{"formula": "rhombohedral CdMg3O4", "sg": "R3m", "xc": "PBEsol", "m_h* (harmonic average over directions) [m_0]": 1.090}
{"formula": "tetragonal InGa5P6", "sg": "P-4m2", "xc": "r²SCAN", "formation energy from the elements [eV/atom]": -0.49}
{"formula": "NiAgIn4", "sg": "P4/mmm", "case": "at 3 GPa", "xc": "AM05", "electronic DOS in a window of about ±0.2 eV centered on the Fermi energy [states/eV per atom]": 0.356}
{"formula": "ilmenite-type ZnSnO3", "sg": "R-3", "xc": "LDA", "calculated band-gap energy [eV]": 1.51, "expt.": "optical gap 3.7 eV (at an unstated temperature, by optical absorption)"}
{"formula": "trigonal PdB", "sg": "P-3m1", "xc": "r²SCAN", "electronic DOS in a window of about ±0.2 eV centered on the Fermi energy [states/eV per atom]": 0.100, "arithmetic mean of the Voigt and Reuss shear moduli [GPa]": 71.64, "E_Hill [GPa]": 190.6, "C11 [GPa]": 276.8, "C12 [GPa]": 130.3, "C13 [GPa]": 128.1}
{"formula": "Zn6SSe4Te", "sg": "P3m1", "xc": "PET-MAD-S 1.6 (machine-learned potential)", "remark": "without LO-TO splitting", "top zone-centre optical mode [cm^-1]": 314}
{"formula": "orthorhombic CdHgZn4S2Te4", "sg": "C222", "xc": "LDA", "remark": "doubtful: the gap is so narrow that the bands may be inverted", "m_h* (harmonic average over directions) [m_0]": 0.090}
{"formula": "cubic Sr3MgO", "sg": "Pm-3m", "xc": "r²SCAN", "cell volume per atom [Å³ per atom]": 30.0}
{"formula": "fluorite-type MgF2", "sg": "Fm-3m", "xc": "RPA@r2SCAN", "formation energy from the elements [eV/atom]": -3.67, "expt.": "MgF2 (P42/mnm): formation enthalpy -1124.2 kJ/mol (298 K)"}
{"formula": "cubic OsGe", "sg": "P213", "xc": "HSE06", "lowest optical phonon frequency at Γ (imaginary shown as negative) [cm^-1]": 108.7}
{"formula": "tetragonal Sc3Zn", "sg": "I4/mmm", "xc": "PBEsol", "cell volume per atom [Å³ per atom]": 20.4}
{"formula": "In2Al4P3Sb3", "sg": "P3m1", "xc": "PBEsol", "remark": "without LO-TO splitting", "top zone-centre optical mode [cm^-1]": 437}
{"formula": "cubic Li3Tl", "sg": "Fm-3m", "xc": "MS1", "electronic DOS in a window of about ±0.2 eV centered on the Fermi energy [states/eV per atom]": 0.369, "mean Fermi speed [10⁵ m/s]": 8.912}
{"formula": "rhombohedral In5N2P2Sb", "sg": "R3m", "xc": "PET-OMat-S (machine-learned potential)", "remark": "without LO-TO splitting", "top zone-centre optical mode [cm^-1]": 503}
{"formula": "trigonal In2GaP2Sb", "sg": "P3m1", "xc": "PBEsol", "calculated band-gap energy [eV]": 0.00}
{"formula": "trigonal Ni2Ga2Si", "sg": "P-3m1", "xc": "HSE06", "cell volume per atom [Å³ per atom]": 13.0}
{"formula": "monoclinic Cs3KAu2As2", "sg": "Pm", "xc": "r²SCAN", "mean bond length at the As site for 2-fold coordination [Å]": 2.500}
{"formula": "trigonal HgSnSe", "sg": "P3m1", "xc": "optPBE-vdW", "m_h* (harmonic average over directions) [m_0]": 0.437, "arithmetic mean of the Voigt and Reuss shear moduli [GPa]": 6.27, "E_Hill [GPa]": 16.80, "C11 [GPa]": 40.77, "C12 [GPa]": 19.87}
{"formula": "orthorhombic Sr2MgSbAs", "sg": "Cmc21", "xc": "r²SCAN", "m_h* (harmonic average over directions) [m_0]": 0.459, "highest zone-center phonon frequency of the computed cell [cm^-1]": 257.4, "E_mix (ref. Sr2MgSb2 and Sr2MgAs2, both Cmc21) [meV per atom]": -2.048}
{"formula": "orthorhombic BaTeI", "sg": "Immm", "xc": "r²SCAN", "remark": "without LO-TO splitting", "top zone-centre optical mode [cm^-1]": 188}
{"formula": "rhombohedral Li7TaO6", "sg": "R3", "xc": "MACE-MPA-0+D3(BJ) (machine-learned potential)", "cell volume per atom [Å³ per atom]": 9.2}
{"formula": "monoclinic CsK2Tl3I6", "sg": "Cm", "xc": "HSE06", "calculated band-gap energy [eV]": 3.62}
{"formula": "cubic ZnCu3", "sg": "Fm-3m", "xc": "MS-PBEl", "electronic DOS in a window of about ±0.2 eV centered on the Fermi energy [states/eV per atom]": 0.289, "mean Fermi speed [10⁵ m/s]": 11.78}
{"formula": "orthorhombic Y2ScIn2", "sg": "Immm", "xc": "TM", "electronic DOS in a window of about ±0.2 eV centered on the Fermi energy [states/eV per atom]": 1.099}